C6H10Cl4N4Ni [P-1] was studied in HISS, where its calculated smallest direct gap equals 4.732 eV.

Within HSE06, Hg1 In1 La1 Te3 [Cmcm, orthorhombic] is found to have a calculated smallest direct gap of 1.317 eV.

Al3 O7 V1 [R3m, rhombohedral] (at the lattice parameters of Ga3VO7) was studied in r2SCAN, where its calculated smallest direct gap equals 3.448 eV.

indium(II) selenide [P63mc, hexagonal] was studied in GW (G₀W₀@r2SCAN), where its calculated smallest direct gap equals 1.331 eV. In experiments on InSe (rhombohedral, R3m), the smallest direct gap is 1.35 eV.

Ga2 O7 Si2 [C2/m, monoclinic] (-3.6% [001] uniaxial strain, lateral dimensions fixed) was studied in r2SCAN, where its calculated smallest direct gap equals 4.695 eV.

Within r2SCANh, C6H6S6 [P21/c] (+2.4% uniaxial strain along [010]) is found to have a calculated smallest direct gap of 3.409 eV.

Within r2SCAN0+SOC, CsZnP [P-6m2] (-2.4% uniaxial strain along [1-100], other dimensions held) is found to have a calculated smallest direct gap of 2.287 eV, an energy relative to the unstrained structure of 5.448 meV/atom and a uniaxial tensile stress (negative in compression) of -2.633 GPa.

Within M06-2X, Cs2Ba2AsSb [P4mm] is found to have a calculated smallest direct gap of 3.159 eV.

O6 Sr1 Te1 Zr1 [P312, trigonal] (under 9 GPa) was studied in TPSS, where its calculated smallest direct gap equals 3.069 eV.

Within B3PW91, C2H8ClNOGe [P-1, triclinic] is found to have a calculated smallest direct gap of 5.905 eV.

Within evGW0@r2SCAN, vanadium oxyphosphate [P42/mbc, tetragonal] (uniaxially strained by +2% along [001]) is found to have a calculated smallest direct gap of 4.516 eV.

Within LDA, K4TlInCl6 [C2/m] (+1.5% biaxial strain in the (010) plane) is found to have a calculated smallest direct gap of 3.344 eV.

Bi1 K1 Se1 Te1 [R3m, rhombohedral] was studied in vdW-DF3-opt2, where its calculated smallest direct gap equals 1.294 eV.

Within DSH, KBiHf2O6 [R3] is found to have a calculated smallest direct gap of 5.945 eV and a 50th-percentile optical transition energy of 9.683 eV.

Within HSE06+D3(BJ), Br6 C18 [Fdd2, orthorhombic] (under 1.5 GPa) is found to have a calculated smallest direct gap of 2.099 eV.

Within HSE06, As4 Ga3 In3 P2 [P3m1, trigonal] ((11-20) plane strained biaxially by +1.6%) is found to have a calculated smallest direct gap of 0.577 eV.

Within HISS, germanium carbide [P3m1, trigonal] (under 2 GPa) is found to have a calculated smallest direct gap of 4.935 eV.

C4H6N2Te2Ge [Pmmn, orthorhombic] (under 1 GPa) was studied in DD-r2SCANH+SOC, where its calculated smallest direct gap equals 4.359 eV.

Hg1 S4 Zn3 [P3m1, trigonal] ((0001)-plane biaxial strain: +2%, cell clamped out of plane) was studied in GW (G₀W₀@r2SCAN), where its calculated smallest direct gap equals 1.857 eV.

Within GW (G₀W₀@HSE06), Cs2AlInC4O12 [P-1] is found to have a calculated smallest direct gap of 7.426 eV.

Within HSE06, Cd1 Pb3 Se4 [P4/mmm, tetragonal] is found to have a calculated smallest direct gap of 0.806 eV.

Be1 Se4 Zn3 [P-43m, cubic] (uniaxially strained by -1.5% along [001]) was studied in HSE06, where its calculated smallest direct gap equals 2.896 eV, its hole eff. mass (directional harmonic avg.) equals 0.414 m_e, its energy relative to the unstrained structure equals 0.908 meV/atom and its uniaxial tensile stress (negative in compression) equals -0.886 GPa.

WZ indium(III) phosphide was studied in HSE06, where its calculated smallest direct gap equals 1.474 eV. When InP (P63mc) is measured, the band gap is 1.42 eV (nanostructure, 300 K, photoluminescence).

Within evGW@r2SCAN, KTlO [C2/m] (-3.6% uniaxial strain along [010]) is found to have a calculated smallest direct gap of 3.150 eV.